Calculated properties

PBEsol run on Nb1 Ru2 Ti1 [P4/mmm] finished: formation energy = -0.5 eV/atom
PBE run on Cu1 Ir2 W1 [P4/mmm] finished: volume = 14 Å³/atom
PET-MAD-S 1.6 (machine-learned potential) run on 3C-silicon carbide, (001) biaxial strain, ε = +1% finished: energy relative to the unstrained cell = 2.497 meV/atom, mean in-plane stress, positive in tension = 3.817 GPa
PBEsol run on rhombohedral aluminum carbide [R-3m], (0001) biaxial strain, ε = -2.4% finished: computed smallest direct gap = 1.915 eV
PBEsol run on cesium silver antimony chloride double perovskite [Fm-3m], 2 GPa finished: electron effective mass = 0.35 m_e
GFN1-xTB (tight binding) run on gallium phosphide, (111) biaxial strain, ε = -2% finished: energy relative to the unstrained cell = 8.990 meV/atom, mean in-plane stress, positive in tension = -3.308 GPa
LDA run on TiRh2In [Fm-3m] finished: formation energy = -0.7 eV/atom
PBE+SOC run on B2 RuAl [Pm-3m] finished: computed band gap = 0.0 eV [lab value: band gap = 0 eV (metallic, no gap)]
PBEsol run on zinc oxide, (0001) biaxial strain, ε = -1.5% finished: transverse speed of sound in a polycrystal = 2.559 km/s, elastic Debye temperature = 380.2 K [lab value: unstrained ZnO (P63mc): Debye temperature = 416 K; unstrained ZnO (zincite, P63mc): transverse speed of sound = 2.95 km/s]
PBEsol run on magnesium silicide [Fm-3m], uniaxial [001] strain of +1.5% finished: volume = 21 Å³/atom [lab value: unstrained Mg2Si (Fm-3m): volume = 21.34 Å³/atom (diffraction)]
SevenNet-l3i5 (machine-learned potential) run on WNbAlC [P-6m2] finished: shear modulus (Hill average) = 67.26 GPa, Young's modulus (Hill average) = 178.4 GPa, elastic constant C11 = 242.3 GPa, elastic constant C12 = 115.6 GPa, elastic constant C13 = 135.4 GPa, elastic constant C33 = 296.4 GPa
SevenNet-0 (machine-learned potential) run on Au1 Cu1 In1 Pd1 [P3m1] finished: formation energy = -0.1 eV/atom
PBEsol run on B2 P1 Sb1 [R3m], uniaxial [0001] strain of +3% finished: shear modulus (Hill average) = 105.7 GPa, Young's modulus (Hill average) = 243.3 GPa, elastic constant C11 = 275.6 GPa, elastic constant C12 = 50.49 GPa, elastic constant C13 = 28.46 GPa, elastic constant C33 = 280.2 GPa
r2SCAN run on Al1 Ga1 N3 Sc1 [P3m1] finished: formation energy = -1.2 eV/atom
PBEsol run on titanium dicarbide [P6/mmm] finished: computed band gap = 0.0 eV
r2SCAN run on B2 IrAl finished: volume = 13 Å³/atom
r2SCAN run on omega-phase titanium, (0001) biaxial strain, ε = -0.5% finished: resistivity at 300 K = 54 μΩ cm [lab value: unstrained Ti (P63/mmc): resistivity = 42 μΩ cm (bulk)]
LDA run on Ge1 Si2 Sn1 [Pmm2], (001) biaxial strain, ε = +1.5% finished: energy relative to the unstrained cell = 3.921 meV/atom, mean in-plane stress, positive in tension = 1.779 GPa
PET-OMAD-S (machine-learned potential) run on Be1 Cd1 S1 Se1 [P3m1] finished: shear modulus (Hill average) = 25.15 GPa, Young's modulus (Hill average) = 66.53 GPa, elastic constant C11 = 82.61 GPa, elastic constant C12 = 44.61 GPa, elastic constant C13 = 42.53 GPa, elastic constant C33 = 156.7 GPa
PBEsol run on CaGe2 [I4/mmm] finished: volume = 23 Å³/atom
PBEsol run on C2 Hf1 Nb1 [P4/nmm], superlattice period 2 + 2 finished: density of states within about 0.4 eV of the Fermi level = 0.305 states/eV per atom, shear modulus (Hill average) = 208.6 GPa, Young's modulus (Hill average) = 502.0 GPa, Poisson's ratio (Hill average) = 0.203, longitudinal speed of sound in a polycrystal = 7.276 km/s, transverse speed of sound in a polycrystal = 4.440 km/s
PBEsol run on Cd2 Hg1 S2 Se1 [I-4m2] finished: bulk modulus = 58 GPa
PBEsol on HSE06 bands+SOC run on HfSiC2 [P3m1], -0.8% uniaxial strain along [1-100] finished: hole mobility at 300 K (mean over directions) = 43.71 cm²/(V s), hole mobility at 300 K (along the stress) = 54.66 cm²/(V s), hole mobility at 300 K (across the stress, on average) = 38.23 cm²/(V s)
PBEsol+SOC run on Al2 As1 Sb1 [P-4m2], +2% equibiaxial strain in (001), other strain components zero (remark: without LO-TO splitting) finished: highest zone-center phonon = 339 cm-1